PBEsol run on BaFeO3 [P6_3/mmc, no. 194], shear strain of +6.75% between the [1-100] and [11-20] directions finished: magnetic moment = 0.40 μB per atom; vs experiment: unstrained BaFeO3 (cubic perovskite, Pm-3m): saturation moment per atom 0.7 μB (powder, in a saturating field, magnetisation)
PBEsol run on Ba2SnTiO6 [Amm2], -1.5% uniaxial strain along [010] finished: volume = 13.4 Å³ per atom
PET-OMAD-S+D3(BJ) (machine-learned potential) run on Cs2Pb2Cl3I3 [Pmmm] finished: volume = 40.4 Å³ per atom
PBEsol run on ordered Cd0.5Zn0.5 [Fd-3m, no. 227] (remark: without LO-TO splitting) finished: highest zone-center phonon = 122 cm⁻¹
PBE run on ZrNbTi2O8 [C222] finished: formation energy = -3.02 eV per atom
PET-MAD-S 1.6 (machine-learned potential) run on ordered Si0.5Sn0.5 [Pmma, no. 51], under biaxial strain of -2.4% in the (001) plane, other dimensions fixed finished: energy relative to the unstrained cell = 13.78 meV/atom, mean in-plane stress, positive in tension = -3.593 GPa
PBE run on Ge3NiPd5 [Amm2, no. 38], +1.2% uniaxial deformation along [010] finished: density of states within about 0.2 eV of the Fermi level = 0.234 states/eV per atom
r2SCAN run on HfZr2N3 [Immm], +2% biaxial strain in the (100) plane finished: density of states within about 0.2 eV of the Fermi level = 0.320 states/eV per atom, energy relative to the unstrained cell = 15.10 meV/atom, mean in-plane stress, positive in tension = 9.688 GPa